First-principles data

Crystal  Symmetry  Case  Theory  Remark  Result  measured
beryllium  P6<sub>3</sub>/mmc, no. 194  -0.8% isotropic strain within the (0001) plane  DFT (PBE)  doubtful  lowest optical phonon at the zone centre (negative if imaginary) 494.4 cm⁻¹  -
Al<sub>2</sub>InScO<sub>6</sub>  P-3m1, no. 164  -  SevenNet-0 (machine-learned potential)  -  lowest optical phonon at the zone centre (negative if imaginary) 107.1 cm⁻¹  -
Sn<sub>3</sub>SiGe<sub>4</sub>  Cm, no. 8  +0.5% isotropic strain within the (001) plane  DFT (PBE)  -  volume 28.0 Å³ per atom  -
ZnHgSSe  R3m, no. 160  -1% strain applied along the [0001] axis  HSE06@PBE  -  theoretical band gap 1.23 eV  -
Mn3Co3Sn2  P4mm  -  DFT (PBE)  not the ground state; doubtful: it includes the strain energy of another functional's geometry  energy of formation 0.15 eV per atom  -
Fe<sub>2</sub>LaPbO<sub>6</sub>  R32, no. 155  -  revTPSS  -  theoretical band gap 0.00 eV  -
Pt<sub>2</sub>Ni<sub>3</sub>Fe<sub>5</sub>  R-3m, no. 166  -  RPBE  -  net moment 1.76 μB per atom  -
AlY<sub>3</sub>O<sub>6</sub>  Cm, no. 8  +2.4% (001) biaxial strain, out-of-plane dimension fixed  HSE06@PBE  -  theoretical smallest direct gap 5.350 eV  -
Sn3Ge5S4Se4  -  sheet, +3% biaxial strain in its plane  LDA+SOC  doubtful  ionization potential 5.17 eV  -
thortveitite-type scandium pyrosilicate  -  -  DFT (PBE)  -  lattice constant a 6.551 Å; lattice constant b 8.578 Å; lattice constant c 4.733 Å; density 3.306 g/cm³; mean distance to the nearest neighbour 1.723 Å; β of the conventional cell 102.9 °  a = 6.503, b = 8.498, c = 4.682 Å (structure refinement, on the paper's own axes), density 3.39 g/cm³
germanium carbide  P3m1, no. 156  -  LDA (VWN)  -  theoretical band gap 1.83 eV  -
CuGaHfTiO6  R3  -  SevenNet-l3i5 (machine-learned potential)  -  shear modulus (Hill average) 35.14 GPa; Young's modulus (Hill average) 97.68 GPa; elastic constant C11 267.9 GPa; elastic constant C12 150.0 GPa; elastic constant C13 83.74 GPa; elastic constant C33 197.1 GPa  -
rhombohedral lanthanum aluminium oxide  R-3c, no. 167  +1.6% isotropic strain within the (0001) plane  DFT (PBE)  -  mean electron mass 1.23 electron masses  -
lithium indate  R-3m, no. 166  +0.75% strain applied along the [0001] axis  LAK  -  theoretical smallest direct gap 3.310 eV  -
GeSi5N8  Pm  -2.25% biaxial strain in the (100) plane  GFN1-xTB (tight binding)  -  hole mass (harmonic mean over directions) 1.841 m_e; energy relative to the unstrained cell 12.44 meV/atom; mean in-plane stress, positive in tension -7.796 GPa  -
Li<sub>2</sub>SbAsO<sub>6</sub>  R-3, no. 148  R-3 ordered phase, 0% dissimilar pairs  DFT (PBEsol)  -  energy relative to the R3 order 27.45 meV/atom  -
Ga<sub>2</sub>InP<sub>3</sub>  I-4m2, no. 119  -1.2% strain applied along the [100] axis  GFN1-xTB (tight binding)  -  volume 23.3 Å³ per atom  -
wurtzite boron monophosphide  P6<sub>3</sub>mc, no. 186  at a pressure of 10 GPa  PET-MAD-S 1.6 (machine-learned potential)  -  volume 11.1 Å³ per atom  BP (F-43m) at ambient pressure: volume 11.77 Å³/atom (diffraction)
Mg<sub>3</sub>CdO<sub>4</sub>  Cm, no. 8  -  PBE0@PBE  -  theoretical smallest direct gap 3.967 eV  -
PdAuPb4  I422  -2.4% biaxial strain in the (001) plane  DFT (r2SCAN)  -  strain normal to the (001) plane 3.539 %  -
SnGe4SiN8  Pm  -  DFT (PBEsol)  -  shortest distance from Ge to its first shell of neighbours 1.802 Å; longest distance from Ge to its first shell of neighbours 1.891 Å  -
BeHgS2  P4/mmm  -  PET-MAD-S 1.6 (machine-learned potential)  -  bulk modulus 87 GPa  -
Hf<sub>2</sub>CaSrO<sub>6</sub>  I-42m, no. 121  -  DFT (PBEsol)  doubtful: it includes the strain energy of another functional's geometry  energy of formation -3.56 eV per atom  -
tetragonal bismuth(III) oxyiodide  -  -  PBE+D3(BJ)  -  lowest optical phonon at the zone centre (negative if imaginary) 51.79 cm⁻¹; mean electronic relative permittivity 7.934; long-wavelength refractive index (mean over directions) 2.817  -